Computed values

Q: What does OFR2 give for beta-tin Si in I41/amd (remark: doubtful)?
A: The 589 nm extinction coefficient is 4.643.

Q: What does HSE06+D3 give for ScHI₂ in R3m, rhombohedral (+4.5% [11̄00]/[0001] shear strain)?
A: The calculated Eg (direct) is 3.316 eV, the hole eff. mass (directional harmonic avg.) is 0.810 m₀, the strain energy is 0.615 meV/atom and the shear stress is 0.195 GPa.

Task: estimate the SCAN result for NbCr₃Al₂C₂ in P3m1, trigonal.
Answer: density of states within about 0.2 eV of the Fermi energy 0.640 states/eV per atom

Task: estimate the rev-vdW-DF2 result for Ti₂SnSe₆ in P3̄1m, trigonal (at a pressure of 0.5 GPa).
Answer: volume per atom 22.9 A^3/atom

Experimentally, CuInSe2 (I-42d) has a volume of 24.26 Å³/atom (diffraction).
Task: estimate the PBEsol result for copper indium diselenide (CuInSe₂) in Ima2, orthorhombic (Ima2-type ordering).
Answer: volume per atom 24.0 A^3/atom

Task: estimate the r2SCAN+rVV10 result for PtTe₂O₈ in C2/m, monoclinic.
Answer: effective mass of electrons 0.51 m₀

Q: What does PBEsol give for MnCo₂Ir₂ZnGa₂ in P4mm, tetragonal?
A: The total magnetic moment per atom is 0.50 μB/atom.

Task: estimate the OFR2 result for Tl2PdS2 in Cmc21 (remark: doubtful: the gap is so narrow that the bands may be crossed or inverted).
Answer: calculated bandgap energy 0.08 eV

Q: What does LDA give for CaLaCu2Pb2 in P-3m1?
A: The density of states within about 0.2 eV of the Fermi energy is 0.511 states/eV per atom.

Task: estimate the rVV10 result for Mo₃Se₂S₂Te₂ in Cm, monoclinic (remark: doubtful).
Answer: effective mass of electrons 0.71 m₀

Q: What does MACE-MPA-0 (machine-learned potential) give for Nb₈Mn in I4/mmm, tetragonal?
A: The volume per atom is 17.4 A^3/atom.

Task: estimate the BLYP result for CaSnAs2O8 in C2/m.
Answer: calculated bandgap energy 2.54 eV

Task: estimate the WC result for Y₃RhAgPdGa₃ in P6̄, hexagonal (uniaxially strained by +1.5% along [112̄0], zero transverse strain).
Answer: density of states within about 0.2 eV of the Fermi energy 0.807 states/eV per atom

Q: What does OFR2 give for Y₄ScP₅ in I4/m, tetragonal?
A: The density of states within about 0.2 eV of the Fermi energy is 0.101 states/eV per atom.

Q: What does vdW-DF3-opt2 give for PbHg₂SeTe₂ in P3m1, trigonal (at a pressure of 2 GPa)?
A: The volume per atom is 35.1 A^3/atom.

Q: What does rVV10 give for TaO2 in P-3m1?
A: The density of states within about 0.2 eV of the Fermi energy is 0.747 states/eV per atom and the average electron speed at the Fermi level is 2.975 10⁵ m/s.

Q: What does LDA give for PbZnTe₂ in R3m, rhombohedral ((0001) in-plane biaxial strain of -2%) (remark: doubtful)?
A: The effective mass of electrons is 0.27 m₀.

Q: What does r2SCANh give for MgCdCoAs₂O₈ in P1, triclinic (under biaxial strain of +1.6% in the (001) plane, other dimensions fixed)?
A: The calculated bandgap energy is 2.67 eV.

Task: estimate the r2SCAN result for ReNi₅Al in P4/mmm, tetragonal.
Answer: volume per atom 12.4 A^3/atom

Task: estimate the r2SCAN result for Sr₂Zn₄Ga₃Sn in P4̄m2, tetragonal ((110) in-plane biaxial strain of +1.2%).
Answer: density of states within about 0.2 eV of the Fermi energy 0.340 states/eV per atom, strain energy 1.956 meV/atom and mean biaxial stress (tension positive) 1.245 GPa

As measured, unstrained HgO (Imm2) has a volume of 16.13 Å³/atom (diffraction).
Task: estimate the PET-OMat-S+D3(BJ) (machine-learned potential) result for cinnabar-type mercuric oxide ((101̄0) in-plane biaxial strain of +0.75%).
Answer: volume per atom 17.0 A^3/atom

Task: estimate the r2SCAN+SOC result for Ni₂GeS₄ in Fd3̄m, cubic ((001) in-plane biaxial strain of -1.5%).
Answer: density of states within about 0.4 eV of the Fermi energy 0.693 states/eV per atom, strain energy 0.954 meV/atom and mean biaxial stress (tension positive) -0.484 GPa

Q: What does PBEsol give for TiCo3CuAl in Amm2?
A: The total magnetic moment per atom is 0.23 μB/atom.

Q: What does PBEsol give for YCr₂Si₂ in I4/mmm, tetragonal ((001) in-plane biaxial strain of -2%)?
A: The density of states within about 0.2 eV of the Fermi energy is 0.465 states/eV per atom, the max. atomic spin moment ms is 1.683 μB, the strain energy is 9.416 meV/atom and the mean biaxial stress (tension positive) is -4.737 GPa.

Q: What does HSE06 give for TiNi₂Al in P4/mmm, tetragonal?
A: The lowest Γ-point phonon frequency excluding acoustic modes (imaginary reported as negative) is 145.7 1/cm.

Task: estimate the r2SCAN result for W₄CuAgGa₂ in Pm, monoclinic ((001) in-plane biaxial strain of -1.5%).
Answer: volume per atom 15.2 A^3/atom

Q: What does HSE06 give for Fe₇Ir in P4/mmm, tetragonal?
A: The calculated bandgap energy is 0.00 eV.

As measured, Eu2O2Se (P-3m1) has a = 3.902 Å (single crystal, 100 K, single-crystal X-ray diffraction).
Task: estimate the PBEsol result for Eu2O2Se in P-3m1.
Answer: a-axis lattice constant 3.870 Å, unit-cell parameter c 6.938 Å, ρ 7.656 g/cm^3, mean NN distance 2.446 Å, minimum first-shell coordination distance d_min of Se 3.016 Å and longest Se bond length in the first coordination shell 3.016 Å

Q: What does r2SCAN give for Pd₂TeSeS₂ in P1, triclinic ((001) in-plane biaxial strain of -0.5%)?
A: The a-axis lattice constant is 8.148 Å, the b is 8.151 Å, the unit-cell parameter c is 10.07 Å, the ρ is 5.817 g/cm^3, the mean NN distance is 2.330 Å and the minimum first-shell coordination distance d_min of Te is 2.430 Å.

Q: What does PBEsol give for LaCrCl₂F₄ in I4/mmm, tetragonal (FM spin arrangement)?
A: The ΔEf is -2.78 eV atom⁻¹.

Task: estimate the r2SCAN+rVV10 result for C₂₈H₃₂CdO₉ in C2, monoclinic.
Answer: calculated Eg (direct) 3.059 eV

Q: What does HSE06 give for SrNiBr6 in R-3?
A: The volume per atom is 29.8 A^3/atom.